DFT results

When tetragonal Ag1 Cd1 Cu4 Se4 Sn2 Te4 [P4̄2m] is calculated with GGA-PBEsol, the volume per atom is 26.2 Å3/atom.
We ran r²SCAN on orthorhombic O8 Pt2 Sn1 Zn2 [Pnnm] and found that its volume per atom is 11.3 Å3/atom.
We ran r²SCAN on monoclinic Dy6 O12 Re1 [P2₁/c] and found that its volume per atom is 13.3 Å3/atom.
We ran r²SCAN on triclinic Hf2 Hg1 O12 Sr3 Zr2 [P1] and found that its volume per atom is 13.6 Å3/atom.
When orthorhombic F1 O2 V1 [Cmcm] is calculated with r2SCAN+rVV10, the volume per atom is 11.6 Å3/atom.
When Fe6Al8Si3Te8 [P2/c] is calculated with r²SCAN, the volume per atom is 22.5 Å3/atom.
We ran r²SCAN on orthorhombic Hf1 Mo1 V1 [Imma] and found that its volume per atom is 17.0 Å3/atom.
We ran r²SCAN on V2Mn3Fe4Si3 [Imm2] and found that its volume per atom is 10.8 Å3/atom.
When ThTe5 [Cmcm] is calculated with r2SCAN+D4, the volume per atom is 39.1 Å3/atom.
We ran r²SCAN on orthorhombic B2 C1 Y1 [Pbam] and found that its volume per atom is 10.8 Å3/atom.
When RaHg [Cmcm] is calculated with r²SCAN, the volume per atom is 41.3 Å3/atom.
We ran r²SCAN on monoclinic Ca1 Cu2 O4 Sn1 [C2/m] and found that its volume per atom is 14.2 Å3/atom.
When cubic Ta2 Ti1 W1 [Fm3̄m] is calculated with r²SCAN, the volume per atom is 17.1 Å3/atom.
When Mg2Cu3Zn [P4332] is calculated with r²SCAN, the volume per atom is 14.4 Å3/atom.
We ran r²SCAN on monoclinic Al2 As1 Sb1 Te2 Zn2 [P2₁] and found that its volume per atom is 27.2 Å3/atom.
When hexagonal Al3 Ga2 O11 Sr1 Ta1 [P6₃mc] is calculated with r²SCAN, the volume per atom is 10.4 Å3/atom.
We ran HSE on La2W2O9 [P-1] and found that its volume per atom is 13.6 Å3/atom. Experiment gives it a volume of 13.37 Å³/atom (293 K, diffraction).
We ran vdW-DF3-opt2 on hexagonal S1 Ta1 [P6̄m2] and found that its volume per atom is 15.3 Å3/atom.
We ran r²SCAN on cubic Rh1 Te3 [Im3̄] and found that its volume per atom is 27.8 Å3/atom.
When orthorhombic Bi1 In1 Te1 [Pnma] is calculated with rev-vdW-DF2, the volume per atom is 34.7 Å3/atom.
When YBiO3 [R-3] is calculated with HSE, the volume per atom is 18.9 Å3/atom.
We ran r²SCAN on ZrTi [P-6m2] and found that its volume per atom is 20.5 Å3/atom.
When hexagonal S1 Si2 [P6₃/mmc] is calculated with HSE06+D3, the volume per atom is 21.3 Å3/atom.
We ran r²SCAN on MgCuZn [Imma] and found that its volume per atom is 14.8 Å3/atom.
We ran r2SCAN+rVV10 on monoclinic Ba2 F10 Hf2 O2 [C2/m] and found that its volume per atom is 14.1 Å3/atom.
We ran r²SCAN on Cs4KTlTi2O7 [P21] and found that its volume per atom is 24.2 Å3/atom.
When trigonal Al1 O6 Sc1 Te1 [P321] is calculated with r²SCAN, the volume per atom is 10.7 Å3/atom.
We ran r²SCAN on rhombohedral As5 Ca1 Zr4 [R3̄m] and found that its volume per atom is 21.3 Å3/atom.
We ran r2SCAN+U on rhombohedral Cr1 Ga3 Mn2 O8 [R3̄m] and found that its volume per atom is 10.8 Å3/atom.
We ran r2SCANh on orthorhombic Ga2 Sr1 Te4 [Fddd] and found that its volume per atom is 33.8 Å3/atom. Experiment gives Ga2 Sr1 Te4 (Cccm) a volume of 32.54 Å³/atom (diffraction).
When tetragonal Ag1 Cl1 [P4/nmm] is calculated with r2SCAN+rVV10, the volume per atom is 20.4 Å3/atom. In the lab, Ag1 Cl1 (Fm-3m) shows a volume of 21.33 Å³/atom (diffraction).
We ran r2SCAN+rVV10 on LiMg2AlO4 [Cmmm] and found that its volume per atom is 8.6 Å3/atom.